1. Fe1 S1 Se1 [P2/m], 1/1 SL: GW (G₀W₀@PBE) theoretical bandgap energy 0.5 eV
2. Be1 K4 P2 [R-3m]: DFT-PBEsol cell parameter a 5.513 angstrom, unit cell dimension c 25.01 angstrom, mass density 1.721 g/cm^3, avg. NN distance rNN 2.720 angstrom; vs experimental value: a = 5.588, c = 25.132 Å (diffraction)
3. C2 Hf1 Si1 [P3m1]: DFT-PBEsol mean atomic volume 13 Å^3/atom
4. KF [Fm-3m]: DFT-PBE mean atomic volume 20 Å^3/atom; vs experimental value: volume = 19.11 Å³/atom (diffraction)